First-principles data

## SrSe [P63/mmc]
LDA results
mean atomic volume: 29.3 Å³ per atom
experiment: SrSe (Fm-3m): volume 30.23 Å³/atom (diffraction)

## Al8C2S7O [Cm]
HSE06 results
mean atomic volume: 18.6 Å³ per atom

## tetragonal Rh₃Zn₂In [P4/mmm, tetragonal]
PET-OMat-S (machine-learned potential) results
mean atomic volume: 14.8 Å³ per atom

## orthorhombic GeSi₂ [Imma, orthorhombic], -1% strain applied along the [010] axis
r2SCAN results
mean atomic volume: 20.8 Å³ per atom

## tetragonal Sc₄SiSe₃ [I4/mmm, tetragonal], -2% strain applied along the [100] axis
HSE06 results
mean atomic volume: 19.9 Å³ per atom

## tetragonal Hf₃Ir₂Cu [P4/mmm, tetragonal]
MS-PBEl results
mean atomic volume: 16.9 Å³ per atom

## AgBS2 [C2/c]
PBEsol0 results
mean atomic volume: 19.5 Å³ per atom

## orthorhombic YBO₂S [Cmc2₁, orthorhombic]
PBEsol results
mean atomic volume: 18.1 Å³ per atom

## tetragonal InSc [P4/mmm, tetragonal]
optPBE-vdW results
mean atomic volume: 22.7 Å³ per atom

## LiMgN [Pnma]
PET-OMAD-S+D3(BJ) (machine-learned potential) results
mean atomic volume: 10.0 Å³ per atom

## rhombohedral Ca₂PtSe [R3̄m, rhombohedral]
PET-OMat-S+D3(BJ) (machine-learned potential) results
mean atomic volume: 24.7 Å³ per atom

## trigonal PbCdSnS₃ [P3m1, trigonal], +1.5% biaxial strain parallel to (0001)
r2SCAN results
mean atomic volume: 24.1 Å³ per atom

## orthorhombic K₂Te [Cmcm, orthorhombic]
r2SCAN results
mean atomic volume: 39.2 Å³ per atom
experiment: K2Te (Fm-3m): volume 45.15 Å³/atom (diffraction)

## Nb2Co [I4/mcm], +1.5% biaxial strain in the (110) plane
PBEsol results
mean atomic volume: 15.2 Å³ per atom

## CdZnSn [P63mc]
r2SCAN results
mean atomic volume: 22.6 Å³ per atom

## rhombohedral ordered GaP₀.₆As₀.₂Sb₀.₂ [R3m, rhombohedral]
r²SCAN+rVV10 results
mean atomic volume: 22.1 Å³ per atom

## orthorhombic Br₄ICl₃ [Imm2, orthorhombic]
r²SCAN+D3(BJ) results
mean atomic volume: 31.0 Å³ per atom

## CsRbHgTe [F-43m]
SevenNet-0+D3(BJ) (machine-learned potential) results
mean atomic volume: 40.0 Å³ per atom

## monoclinic Y₂AuZn [Pm, monoclinic]
MACE-MPA-0 (machine-learned potential) results
remark: doubtful
mean atomic volume: 24.1 Å³ per atom

## monoclinic Mg₂Cd₄S₃Se₃ [P2/m, monoclinic]
SevenNet-0 (machine-learned potential) results
mean atomic volume: 21.5 Å³ per atom

## tetragonal Ti₂WSi₂ [P4/mbm, tetragonal]
r2SCAN results
mean atomic volume: 14.7 Å³ per atom

## Pb4SSe2Te [R3m], at 4 GPa
HSE06 results
mean atomic volume: 27.9 Å³ per atom

## tetragonal NaK₂I₃ [I4/mmm, tetragonal]
PET-MAD-S 1.6 (machine-learned potential) results
mean atomic volume: 40.6 Å³ per atom

## triclinic ScBiS₂ [P1, triclinic]
r2SCAN results
mean atomic volume: 25.6 Å³ per atom

## tetragonal Bi₃S₃O₂ [I4/mmm, tetragonal], +1.6% biaxial strain parallel to (001)
PET-OMat-S+D3(BJ) (machine-learned potential) results
mean atomic volume: 20.8 Å³ per atom
experiment: unstrained Bi3S3O2 (I4/mmm): volume 20.31 Å³/atom (diffraction)

## cubic Be₃ZnSe₄ [P4̄3m, cubic], at 2.5 GPa
optB88-vdW results
mean atomic volume: 18.2 Å³ per atom

## monoclinic Ba₂LaSbO₆ [C2/m, monoclinic]
PBEsol+D3 results
mean atomic volume: 15.9 Å³ per atom

## orthorhombic ordered Zn₀.₅Cd₀.₅Se [Cmmm, orthorhombic]
HSE06 results
mean atomic volume: 27.3 Å³ per atom

## trigonal Ba₃As₂ [P3̄m1, trigonal]
WC results
mean atomic volume: 36.8 Å³ per atom

## Cd4Co [I4/m]
SevenNet-l3i5 (machine-learned potential) results
mean atomic volume: 19.8 Å³ per atom

## rhombohedral SrVF₆ [R3̄m, rhombohedral]
PBEsol results
mean atomic volume: 12.6 Å³ per atom

## Sr3InO [Pm-3m]
BEEF-vdW results
mean atomic volume: 29.2 Å³ per atom